First-principles data

compound; space group; system; functional; remark; result; lab value
alpha-ZnP2; P43212; -; HSE06; -; computed band-gap energy 2.13 eV; band gap = 2.14 eV (300 K, indirect absorption edge)
PdV₂O₆; #136; -; r2SCAN+U; -; formation enthalpy -1.85 eV per atom; -
Ta₂AsO₆F; #74; -; HSE06; -; computed band-gap energy 2.99 eV; -
KVTeO6; P-31c; (10-13) surface; r2SCAN; may be polar; surface energy per unit area 0.48 J/m²; -
low-temperature Mn₄Al₁₁; -; -; r2SCAN, for the best-conducting or the mean polarisation; above a zero of ε1 at 0.47 eV that is too damped to count; energy of the first plasmon for the polarisation of highest conductivity or averaged over polarisations 17.83 eV; -
C15 CaAl₂; -; -; linear response in r2SCAN; -; electron-phonon coupling parameter λel-ph 0.34; -
Cu₈GeS₆; #33; (100)-oriented surface; r2SCAN; -; surface energy per unit area 0.23 J/m²; -
Bi₂Sn₂Te₅; #164; -; HSE06; -; computed band-gap energy 0.80 eV; -
Sc4BiS2; Cmcm; -; r2SCAN; -; mean atomic volume 20.9 Å³ per atom; -
La2Si3O9; P63/m; -; r2SCAN0; -; formation enthalpy -3.43 eV per atom; -
MgGeAs₂; #122; -; HSE06 with spin-orbit coupling; -; computed band-gap energy 1.51 eV; -
CaNb₂O₄; #57; -; r2SCAN, from the elastic constants; -; "longitudinal sound velocity vl (polycrystalline average) 7.20 km s⁻¹; polycrystalline transverse sound velocity 4.00 km s⁻¹; elastic Debye temperature 556 K"; -
pyrochlore Dy₂Ti₂O₇; -; -; r2SCAN0; -; formation enthalpy -3.74 eV per atom; -
Ga₂GeTe; #122; -; r2SCAN; -; "shear modulus μ 33 GPa; E-modulus 83 GPa"; -
Ni6(P3O10)(P2O7)2; P21/m; -; r2SCAN+U; -; "shear modulus μ 54 GPa; E-modulus 138 GPa"; -
Y₄P₃; #166; -; r2SCAN; -; computed band-gap energy 0.00 eV; -